Formula  Space group  Case  Theory  Remark  Result  observed
ordered InP0.6Sb0.4  C2  (100) facet, 9.7-Å-thick slab  r2SCAN+D3(BJ)  -  ionization potential 4.52 eV  -
Bi2OS2  C2/m  sheet, 2 layers  HSE06+D3  -  avg. NN distance rNN 2.374 Å; geometric thickness (center to center of the outermost atoms) 8.888 Å; mean spacing of neighbouring layers 5.469 Å  -
MgAgO2  Cmmm  -  HSE06  doubtful  computed energy gap 0.41 eV  -
Ti2Mo2S7Te  P3m1  In substituting for Ti (3-fold site), 1 in 8  r2SCAN+D3(BJ)  -  substitution energy E_sub 3.12 eV  -
Al2GeSe  I-42d  (110) surface, 4.1 Å film  r²SCAN  -  ionization potential 5.38 eV  -
LaAgMo2O8  I-4  -  HSE06  -  computed maximum gap around the Fermi energy 4.280 eV; computed occupied-unoccupied gap 4.280 eV  -
MnFe5CoNi  Immm  neutral Ni vacancy, 32-atom cell  optPBE-vdW  -  DOS within ~0.4 eV of EF 1.143 states/eV per atom; spin polarization ratio near the Fermi energy -2.88 %; total spin moment per cell 66.76 μ_B; max. atomic spin moment ms 2.555 μ_B  -
Y9Al3N2  P-3m1  neutral N self-interstitial, vs. pure elements, 28 atoms/cell  r²SCAN  -  formation energy E_f -4.98 eV  -
Cd5HgS4Te2  P1  As substitutional on S (site 3 of 4), 1/16 substitution  PET-OMAD-S+D3(BJ) (machine-learned potential)  -  substitution energy E_sub 1.96 eV  -
TaNb6C3N4  Cm  neutral Nb vacancy (site 4 of 6), vs. pure elements, 42 atoms/cell  PET-OMAD-S (machine-learned potential)  -  formation energy E_f 5.10 eV  -
HgGaTeI  -  neutral Ga-on-Te antisite in a sheet, 36 atoms/cell  HSE06  doubtful  electron affinity (EA) 4.93 eV  -
YLuCl3F3  Fmm2  -  r²SCAN  -  electron band mass 0.82 mₑ  -
In2Al4P5Sb  Cm  neutral interstitial H atom, vs. pure elements, 36 atoms/cell  PBEsol  -  formation energy E_f 1.54 eV  -
Ti2VSi2Ge  Cmmm  (100) facet, 10.6-Å-thick slab  LDA  -  WF 4.17 eV  -
YCu4Al2  I4/mmm  (101) facet, 7.9-Å-thick slab  HSE06  doubtful  DOS within ~0.2 eV of EF 0.279 states/eV per atom  -
LaYO2Te  I4mm  (100) surface, 8.0 Å film  TASK  doubtful  computed energy gap 2.32 eV  -
In2Al8N8SbAs  P-4  -  mBEEF  -  electron band mass 0.22 mₑ  -
Ca2CuO3  Immm  La substitutional on Ca, 1/10 substitution  MACE-MPA-0 (machine-learned potential)  -  substitution energy E_sub -1.47 eV  -
Pd2NiTe4  C2/m  -  PBEsol+DMFT  -  largest lasting magnetic moment of any d shell in the paramagnetic regime 0.100 μ_B; max. d-shell μ_inst 0.993 μ_B; QP mass enhancement 1.128  -
TiRhCo2  P4/mmm  -  r²SCAN  -  lattice constant a 3.635 Å; c-axis lattice parameter 3.665 Å  -
wolframite InNbO4  -  Zr substitutional on In, 1/4 substitution  r²SCAN  -  lattice constant a 4.885 Å; lattice constant b 5.769 Å; c-axis lattice parameter 5.166 Å; average nearest-neighbor distance at the 6-coordinate dopant site 2.123 Å; relative change in volume per atom 0.273 %  -
Y2PtIn  -  thin film exposing the (110) face, slab thickness of about 10 Å, indexed in the ordered cell, In atoms nearest the surface replaced with Cd  MVS  -  WF 3.42 eV  -
Sr2Au2Al  C2/m  -  r²SCAN  -  DOS within ~0.4 eV of EF 0.605 states/eV per atom  -
K2NaInBr4  P2/m  Mg substituting for Na, 1 in 4  PBEsol  doubtful: the moment doesn't fit the electron count, so bands are partly filled on this k-mesh  total spin moment per cell 0.666 μ_B; max. atomic spin moment ms 0.044 μ_B  -
La2Pd2In  P4/mbm  -  MVS  -  computed energy gap 0.00 eV  -
PdZn3  Pm-3m  (111) facet, 6.6-Å-thick slab  r²SCAN  -  WF 4.74 eV  -
FeSeS  P213  (001) facet, 13.8-Å-thick slab  LDA  doubtful: it includes the strain energy of another functional's geometry  surface energy γ 1.42 J m⁻²  -
Lu3TlC  Pm-3m  Si substituting for C, 1 in 8  r2SCAN+SOC  doubtful  DOS within ~0.4 eV of EF 0.202 states/eV per atom  -
Mg3Nb6O11  P-3m1  -  r²SCAN  -  lattice constant a 6.049 Å; c-axis lattice parameter 7.466 Å  a = 6.042, c = 7.468 Å (diffraction)
Ag5Se4  I4/m  Sb substitutional on Ag (6-fold site), 1/15 substitution  optPBE-vdW  doubtful: it includes the strain energy of another functional's geometry  substitution energy E_sub -0.71 eV  -
Y2ScAlO6  P21/c  La substitutional on Y, 1/8 substitution  HSE06  -  lattice constant a 5.318 Å; lattice constant b 5.542 Å; c-axis lattice parameter 9.294 Å; average nearest-neighbor distance at the 8-coordinate dopant site 2.532 Å; relative change in volume per atom 1.181 %  -
Hf2ZrSiC4  P3m1  -  HSE06  -  lattice constant a 3.507 Å; c-axis lattice parameter 10.95 Å; density 7.464 g/cc; avg. NN distance rNN 2.052 Å; shortest nearest-neighbor distance 1.824 Å  -